First-principles data

Compound & Symmetry & System & Theory & Remark & Theoretical energy band gap [eV] & experiment \\
\hline
quartz (silicon dioxide) & P3$_{2}$21, #154 & - & SCAN & - & 6.5 & band gap 9.0 eV (quartz, approximate) \\
orthorhombic CuH$_{2}$AsO$_{4}$ & Pna2$_{1}$, #33 & - & GGA-PBE & doubtful & 0.2 & - \\
rock-salt lithium chloride & - & at a pressure of 12 GPa & GW (G0W0 from LDA) & - & 9.6 & LiCl (Fm-3m) at ambient pressure: band gap 9.4 eV \\
tetragonal W$_{3}$MoO$_{12}$ & I4mm, #107 & -3% isotropic strain within the (001) plane & GGA-PBEsol & - & 0.3 & - \\